First-principles data

At the DFT-PBEsol level, Ca₂PbSi₃O₉ (P1̄, No. 2) (temperature: 300) shows a c-axis lattice thermal conductivity at room temperature (BTE, PBEsol) of 1.50 W m-1 K-1. According to DFT-PBEsol, lithium niobite (LiNbO₂) (temperature: 300) has a c-axis lattice thermal conductivity at room temperature (BTE, PBEsol) of 5.08 W m-1 K-1. At the DFT-PBEsol level, Zn₂BeO₃ (Imm2, No. 44) (temperature: 300) shows a c-axis lattice thermal conductivity at room temperature (BTE, PBEsol) of 21.13 W m-1 K-1. At the DFT-PBEsol level, Cu₂SiSe₃ (Cc, No. 9) (temperature: 300) shows a c-axis lattice thermal conductivity at room temperature (BTE, PBEsol) of 4.42 W m-1 K-1. At the DFT-PBEsol level, SrZn₂BeO₄ (I4̄2m, No. 121) (temperature: 300, grain: 20) shows a c-axis lattice thermal conductivity at room temperature (BTE, PBEsol) of 4.68 W m-1 K-1. At the DFT-PBEsol level, SrMg₂Sb₂ (P3̄m1, No. 164) (temperature: 300) shows a c-axis lattice thermal conductivity at room temperature (BTE, PBEsol) of 6.31 W m-1 K-1. Measurements on ZnIn2Te4 (I-4) find a thermal conductivity of 2.1 W/(m K) (300 K). At the DFT-PBEsol level, defect chalcopyrite zinc indium telluride (temperature: 300) shows a c-axis lattice thermal conductivity at room temperature (BTE, PBEsol) of 2.51 W m-1 K-1. At the DFT-PBEsol level, antiperovskite lithium oxide bromide (temperature: 300) shows a c-axis lattice thermal conductivity at room temperature (BTE, PBEsol) of 5.09 W m-1 K-1. In experiments on ZnSiAs2 (I-42d), the thermal conductivity is 0.14 W/(cm K) (300 K). According to DFT-PBEsol, chalcopyrite zinc silicon diarsenide (temperature: 300, grain: 20) has a c-axis lattice thermal conductivity at room temperature (BTE, PBEsol) of 17.48 W m-1 K-1. At the DFT-PBEsol level, ilmenite zinc tin trioxide (temperature: 300) shows a c-axis lattice thermal conductivity at room temperature (BTE, PBEsol) of 5.35 W m-1 K-1. In experiments on BaTi4O9 (Pmmn), the thermal conductivity is 0.02 W/(cm K) (ceramic, 298 K). At the DFT-PBEsol level, BaTi₄O₉ (BT4) (Pmmn, No. 59) (temperature: 300) shows a c-axis lattice thermal conductivity at room temperature (BTE, PBEsol) of 1.59 W m-1 K-1. At the DFT-PBEsol level, ZnAl2Te4 (I-4) (temperature: 300, grain: 20) shows a c-axis lattice thermal conductivity at room temperature (BTE, PBEsol) of 4.71 W m-1 K-1.